formula	space group	functional	volume [Å³ per atom]	measured
ThSnNSeI	P4/nmm	HSE06	30.4	-
MgTe9	No. 5	r2SCAN+rVV10	32.9	-
MgSrBaP2	No. 36	r2SCAN+rVV10	28.2	-
Mg2ZnN2	I4/mmm	r2SCANh	11.8	-
Ca4TlPb3	P4/mmm	r2SCAN	29.8	-
AlAu2CoO4	No. 10	r2SCAN	11.0	-
Ti(TeO3)2	P21	r2SCAN+rVV10	13.9	-
Y2AsN3	No. 8	r2SCAN	14.3	-
HfMnO3	No. 148	r2SCAN+U	12.2	-
Mg2Bi4NaO4F9	No. 36	HSEsol	12.8	-
tetragonal Cu3YBa2O6	No. 123	r2SCAN+U	14.7	volume = 14.75 Å³/atom (diffraction)
LuTlTe2	No. 166	r2SCAN+rVV10	33.2	-